DFT (PBEsol) gives Cl3Cs2GeI3 (space group R3m) a volume of 36.6 Å³ per atom.

DFT (PBEsol) predicts that CO4Si (space group I41md) (-1.2% strain applied along the [110] axis) has a volume of 9.5 Å³ per atom.

bond-order (force field) predicts that Cd4Se3Te (space group P3m1) (+3% strain applied along the [0001] axis) has a lowest optical phonon at the zone centre (negative if imaginary) of 37.12 cm⁻¹.

PET-OMAD-S (machine-learned potential) gives GeHfN8Si4 (space group R3m) (under biaxial strain of -2% in the (10-10) plane) an energy relative to the unstrained cell of 13.70 meV/atom and a mean in-plane stress, positive in tension of -12.00 GPa.

DFT (r2SCAN) predicts that HfTiSi4 (space group Amm2) (remark: doubtful: it includes the strain energy of another functional's geometry) has an energy of formation of -0.54 eV per atom.

DFT (PBE) predicts that In2STe (space group Ima2) (at 4 gigapascals) has a volume of 26.7 Å³ per atom.

PET-OMAD-S+D3(BJ) (machine-learned potential) predicts that β-gallium(II) selenide (at 1 gigapascals) (remark: without LO-TO splitting) has a top optical phonon of 313 cm⁻¹. Measurements on GaSe (hexagonal layered (beta), P63/mmc) at ambient pressure find a highest zone-centre phonon of 306.4 cm⁻¹ (single crystal, Raman scattering).

MACE-MPA-0 (machine-learned potential) predicts that HfO8V3 (space group Pmmm) (under biaxial strain of +3% in the (001) plane) has an energy relative to the unstrained cell of 28.74 meV/atom and a mean in-plane stress, positive in tension of 13.22 GPa.

DFT (PBE) gives ZrTi2Cd2Sn2 (space group Fmmm) a density of states within about 0.2 eV of the Fermi level of 0.801 states/eV per atom.

DFT-LDA gives Si4TiZr (space group F222) (under biaxial strain of +2.4% in the (001) plane, other dimensions fixed) a density of states within about 0.2 eV of the Fermi level of 0.360 states/eV per atom and a mean in-plane stress, positive in tension of 7.363 GPa.

MS2 predicts that α′-CoFe has a density of states within about 0.2 eV of the Fermi level of 0.467 states/eV per atom, a mean Fermi velocity of 4.936 10⁵ m/s, a spin polarisation near the Fermi level of -35.12 % and a largest spin moment on one atom of 2.974 μB. When CoFe (Pm-3m) is measured, the ordered moment is 2.8 μB (for Fe, ordered alloy, approximate, neutron diffraction and magnetization).

PET-OMat-S (machine-learned potential) gives HfSiO4 (space group Cmmm) a volume of 10.3 Å³ per atom. In experiments on HfSiO4 (I41/amd), the volume is 10.73 Å³/atom (diffraction).